formula; space group; system; functional; remark; result; experimental value
Cu1 Pt1(001) slab; I4₁/amd, #141; 3.8 Å thick; HSE06; -; calculated band gap 0.00 eV; -
Hf2B3; Cmcm; (100) surface, 6.9 Å film; HSE06; -; calculated band gap 0.00 eV; -
bismuth tetroxide(001) slab; C2/c, #15; 6.6 Å thick; r²SCAN; -; work function 5.33 eV; -
Bi2 Pb1 S4; R-3m, #166; ultrathin sheet, 2-layer-thick film; HISS+SOC; -; electron affinity 5.82 eV; -
GeTe; P4/m; (110) surface, 13.8 Å film; HSE06; -; ionization energy 4.54 eV; -
Br2 Cl1 Cs2 Hg2 I3; Pm, #6; -; r²SCAN; -; formation energy -1.20 eV per atom; -
Ni2 Rh1 Ta1; Amm2, #38; neutral carbon at an interstitial site, cell size N_atoms = 32; HSE06; -; density of states within about 0.4 eV of the Fermi level 0.280 states/eV per atom; -
Co8 Fe2 Mn1 Ni1(010) slab; Cmm2, #35; 15.7 Å thick; HSE06; -; magnetic moment 2.15 μB per atom; -
Mg1 Sr1 Zn1(11-20) slab; P-6m2, #187; 9.6 Å thick; HSE06; doubtful: it includes the strain energy of another functional's geometry; surface energy 0.67 J/m²; -
In1 Mn1 Ti2(110) slab; P4/mmm, #123; 4.3 Å thick; HSE06; -; calculated band gap 0.00 eV; -
B3 Ru2; P6₃/mmc, #194; phosphorus-on-boron substitution (6-fold site), 1 in every 24 substituted; HSE06; -; density of states within about 0.4 eV of the Fermi level 0.131 states/eV per atom; -
barium ruthenate; P6₃mc, #186; -; PBEsol+DMFT; -; "largest lasting moment of a d shell in the paramagnet 0.813 μB; largest instantaneous moment of a d shell 1.676 μB; mass enhancement of the quasiparticles 1.960"; -
La9In3C2; P-3m1; neutral In vacancy (site 2 of 2), 28-atom cell; GGA-PBEsol; -; density of states within about 0.4 eV of the Fermi level 0.948 states/eV per atom; -
TaPtSSe3; P3m1; -; r2SCAN+D3(BJ); -; density of states within about 0.4 eV of the Fermi level 0.306 states/eV per atom; -
Ta3Nb3Pt2; R32; (10-10) surface, 6.3 Å film; HSE06; -; work function 4.02 eV; -
Ga1 Hg5 Mg2 Te8; I-42m, #121; dopants far apart; CHGNet 0.3.0 (machine-learned potential); doubtful: it relaxed to a cell whose proportions differ from the given one's by over 8%; interaction energy of the pair (negative for attraction) 0.065 eV; -
silver cadmium iodide(101) slab; I-42m, #121; 22.7 Å thick; LDA; -; electron affinity 4.41 eV; -
tetragonal strontium molybdate; -; -; LDA; -; bulk modulus 85 GPa; bulk modulus = 73 GPa (from elastic constants compiled in Landolt-Börnstein)
AuCu3-type YTl₃(111) slab; Pm-3m, #221; 5.4 Å thick; HSE06; doubtful: it includes the strain energy of another functional's geometry; surface energy 0.63 J/m²; -
V1 W1(101) slab; P4/nmm, #129; 8.2 Å thick; HSE06; -; work function 4.26 eV; -
Ge1 Pt1 Sc1; Pnma, #62; gold-on-platinum substitution, 1 in every 8 substituted; r²SCAN; -; density of states within about 0.4 eV of the Fermi level 0.364 states/eV per atom; -
Sc1 Se2; -; ultrathin sheet; SOGGA; -; ionization energy 6.00 eV; -
Co8 Ni3 Rh5; P3m1, #156; platinum-on-cobalt substitution (site 1 of 8), 12.5% Pt-doped; AM05; -; "density of states within about 0.4 eV of the Fermi level 1.223 states/eV per atom; spin polarisation near the Fermi level -25.02 %; net spin moment of the cell 15.8 μB; largest spin moment on one atom 1.787 μB"; -
CuCo3Ni2S8; R3m; neutral Cu-on-Co antisite, 28-atom cell; r²SCAN; -; density of states within about 0.4 eV of the Fermi level 0.490 states/eV per atom; -